crystal & space group & case & method & result & expt. \\
\hline
C49 hafnium disilicide (1 3 0) surface & Cmcm, #63 & - & DFT-PBE & surface energy 1.52 J/m² & - \\
LiAcTe$_2$ & R$\bar{3}$m, #166 & - & r²SCAN+rVV10 & net magnetic moment 0.00 μB per atom & - \\
Ge, doped with 10^20.35 cm⁻³ Ga, grown at 650 °C with 10^−1 bar of hydrogen, annealed at 300 °C & - & - & VASP (PBEsol with hybrid band edges) & log10 of the holes per cm³ 20.35 & - \\
ordered GaSb$_{0.5}$As$_{0.5}$ & I$\bar{4}$2d, #122 & - & r²SCAN+rVV10 & volume 25.3 Å³ per atom & - \\
RhTaO$_4$ (1 0 0) surface & I4$_1$md, #109 & - & DFT (r2SCAN) & surface energy 1.24 J/m² & - \\
4H-elemental silver (10$\bar{1}$0) surface & P6$_3$/mmc, #194 & - & DFT (r2SCAN) & work function 4.35 eV & Ag (Fm-3m): work function 4.26 eV (pure bulk) \\
RhPt4Si & I4/mcm & - & a learned potential, on a structure that the potential relaxed and DFT didn't & volume by a learned potential, on a structure that it relaxed and DFT didn't 14.26 Å³ per atom; formation energy by a learned potential, on a structure that it relaxed and DFT didn't -0.302 eV per atom; energy above rivals by a learned potential, on a structure that it relaxed and DFT didn't 80 meV per atom & - \\
Zr$_{12}$P$_{13}$Se$_{11}$ & Pmm2, #25 & - & r²SCAN+rVV10 & shear modulus 56 GPa; Young's modulus 145 GPa & - \\
silicon containing 10^19.82 boron atoms per cm³ and grown at 1200 °C & - & - & HSE (25% exact exchange in Si, 33% in Ge) & acceptor level 0.0283 eV & - \\
B1 scandium arsenide & - & - & r²SCAN+rVV10 & volume 20.3 Å³ per atom & volume 20.39 Å³/atom (diffraction) \\
TiNiSi-type LaPtSn & - & - & r²SCAN+rVV10 & density 10.51 g/cm³; energy above competing phases 16 meV/atom; cohesive energy 5.76 eV/atom; states at Fermi level 0.67 per eV per atom & - \\
ordered K$_{0.4}$Na$_{1.6}$O & I4/m, #87 & - & DFT (r2SCAN) & density 2.46 g/cm³; energy above competing phases 38 meV/atom; cohesive energy 2.92 eV/atom & - \\
Pt$_4$BiAs$_4$P$_2$ & Cc, #9 & - & DFT (r2SCAN) & volume 18.7 Å³ per atom & - \\
cotunnite-type CaH2 & Pnma & (011) surface & r²SCAN+rVV10 & surface energy 0.80 J/m² & - \\
RaBe2O3 & R3 & - & r²SCAN+rVV10 & volume 12.8 Å³ per atom & - \\
AcAlSi (1 1 2) surface & Imma, #74 & - & DFT (r2SCAN) & surface energy 0.92 J/m² & - \\